Crystal, Symmetry, System, lab value, Functional, Result
InAl3Sb4, No. 38, "neutral Sb-on-Al antisite (site 2 of 2), 32-atom cell, from the pure elements", -, PET-OMat-S (machine-learned potential), ΔEf 1.33 eV
lithium iodide, No. 225, -, volume 27.00 Å³/atom (diffraction), SevenNet-0 (machine-learned potential), V/N 27.3 Å3/atom